Calculated properties

Calculations on HfSn2GeO8 (space group Pmmm) (-0.8% biaxial strain in the (100) plane) with PBEsol yield a volume of 11.5 A^3/atom.
With PET-OMat-S (machine-learned potential), we obtain for CSi5 (space group #119) a volume of 16.7 A^3/atom.
Calculations on BaAl2SnO6 (space group #44) with SevenNet-0 (machine-learned potential) yield a volume of 11.5 A^3/atom.
With non-SCC DFTB (tight binding), we obtain for orthorhombic tridymite (SiO2) (space group #20) (+3% axial strain in the [010] direction) a volume of 14.0 A^3/atom. Measurements on unstrained SiO2 (C2221) find a volume of 15.08 Å³/atom (diffraction).
With PBEsol, we obtain for ordered Sn0.25Si0.5Ge0.25O2 (space group #5) (+3.6% axial strain in the [010] direction) a volume of 15.7 A^3/atom.
With PET-OMat-S (machine-learned potential), we obtain for CSn5 (space group #44) (at 2 GPa) a volume of 27.6 A^3/atom.
Calculations on ErSmFe17C2 (space group #8) with PBE yield a volume of 12.6 A^3/atom.
With PBE+D3(BJ), we obtain for AgNS2 (space group Imm2) (at 8 GPa) a volume of 14.7 A^3/atom.